Simulation summary

GaBNP (space group P3m1), +3% biaxial strain in the (0001) plane by DFT (PBEsol) (remark: doubtful: the gap is so narrow that the bands may be inverted) → orientationally averaged effective hole mass (harmonic average) 0.376 m₀
MgAl$_{2}$O$_{4}$ spinel (space group Fd-3m) by DFT (PBEsol) → orientationally averaged effective hole mass (harmonic average) 2.464 m₀
alpha-GeTe (space group R3m) by DFT-LDA → orientationally averaged effective hole mass (harmonic average) 0.130 m₀ [measured: hole mass = 0.3 m_e (2e+20 carriers per cm³, density-of-states)]
cubic spinel Zn$_{2}$SiO$_{4}$ by LDA+U → orientationally averaged effective hole mass (harmonic average) 1.064 m₀
wurtzite ZnO (space group P63mc) by DFT (PBEsol) → orientationally averaged effective hole mass (harmonic average) 0.409 m₀, VRH shear modulus G 39.45 GPa, VRH-averaged elastic modulus E 108.6 GPa, elastic tensor component C$_{11}$ 203.2 GPa, elastic tensor component C$_{12}$ 126.8 GPa [measured: hole mass = 0.59 m_e (wurtzite, single value), shear modulus = 44.2 GPa, Young's modulus = 124 GPa (wurtzite), C11 = 207 GPa (hexagonal, single crystal, 293 K, ultrasonic), C12 = 121.1 GPa (single crystal, 300 K)]
cubic Rb$_{2}$Se by r2SCAN meta-GGA (remark: doubtful) → orientationally averaged effective hole mass (harmonic average) 2.671 m₀
GaAlN$_{2}$ (space group Pmc2$_{1}$) by DFT (PBE) → orientationally averaged effective hole mass (harmonic average) 0.593 m₀
zincblende BP, +2.4% [001] uniaxial strain by DFT (PBEsol) → orientationally averaged effective hole mass (harmonic average) 0.273 m₀, VRH shear modulus G 159.4 GPa, VRH-averaged elastic modulus E 358.9 GPa, strain energy 6.492 meV per atom, axial stress under uniaxial loading (tensile positive) 7.598 GPa [measured: unstrained BP (F-43m): shear modulus = 157 GPa (polycrystal, derived from nanoindentation modulus and X-ray bulk modulus), Young's modulus = 324 GPa]